| crystal | symmetry | case | expt. | functional | calculated band gap [eV] |
|---|---|---|---|---|---|
| HfSn3S4Se4 | - | sheet | - | DFT (PBEsol) | 0.3 |
| pyrite-type SnO$_2$ | - | - | SnO2 (rutile, P42/mnm): band gap 3.7 eV | HSE03 | 1.8 |
| (001) CsAgCl$_2$ surface | Cmcm, #63 | film 11.6 angstroms in thickness | CsAgCl2 (Cmcm): optical gap 4.38 eV (powder, indirect, microcrystals grown with NaCl additive (Na/Ag = 0.5), Tauc plot) | PBE+D4 | 2.7 |
| (100) ZrCuSiAs surface | P4/nmm, #129 | film 5.5 angstroms in thickness | - | optB88-vdW | 0.0 |
| InGaSe$_2$ | P$\bar{3}$m1, #164 | isolated sheet, 3 monolayers | - | HSE06@PBE | 1.5 |
| GeO$_2$ | P6$_4$22, #181 | - | GeO2 (rutile, P42/mnm): band gap 4.68 eV | HSE06@PBE | 5.1 |
| (110) rock salt RbH surface | - | film 6.3 angstroms in thickness | bulk RbH (Fm-3m): band gap 4.91 eV (powder, optical transmission) | r²SCAN+rVV10 | 2.5 |
| (100) Si$_2$CN$_4$ surface | Aea2, #41 | film 8.3 angstroms in thickness | - | DFT (PBEsol) | 3.6 |